DFT results

[MACE-MPA-0 (machine-learned potential)] Cu7AgO4 [R-3m] (remark: doubtful: it relaxed to a cell whose proportions differ from the given one's by over 8%): volume per atom = 13.8 A^3/atom
[rigid-ion Morse (force field)] protoenstatite (MgSiO3), biaxially strained by -1.2% in the (001) plane: volume per atom = 10.8 A^3/atom; vs measured: unstrained MgSiO3 (Pbcn): volume 10.75 Å³/atom (diffraction)
[PBE+U] Mn4ZnAlO8 [F-43m]: volume per atom = 11.2 A^3/atom
[PBE+D3(BJ)] α-SnO [P4/nmm], -1.5% biaxial strain in the (001) plane: volume per atom = 17.1 A^3/atom; vs measured: unstrained SnO (P4/nmm): volume 18.13 Å³/atom (296 K, diffraction)
[PBEsol] ordered W0.75Mo0.25Si2 [P2/m]: volume per atom = 13.3 A^3/atom
[SevenNet-l3i5 (machine-learned potential)] CrTa5N6 [P-31m]: volume per atom = 10.7 A^3/atom
[PET-OMAD-S (machine-learned potential)] 4H-Ge: volume per atom = 22.8 A^3/atom; vs measured: Ge (Fd-3m): volume 22.63 Å³/atom (diffraction)
[PBEsol] GaScYN3 [P3m1]: volume per atom = 11.6 A^3/atom